Calculated properties

Compound, Space group, Functional, Result, lab value
CeCuGe, P6_3/mmc, DFT-PBEsol, a-axis lattice constant 4.199 Å; unit cell dimension c 7.714 Å, "a = 4.286, c = 7.928 Å (15 K, neutron powder diffraction)"
Pd3In2As, Cmc2_1, DFT-PBEsol, a-axis lattice constant 11.57 Å; lattice constant b 6.824 Å; unit cell dimension c 5.602 Å; ρ 9.369 g/cm^3; mean nearest-neighbour (NN) spacing 2.568 Å; shortest interatomic distance d_min 2.456 Å, -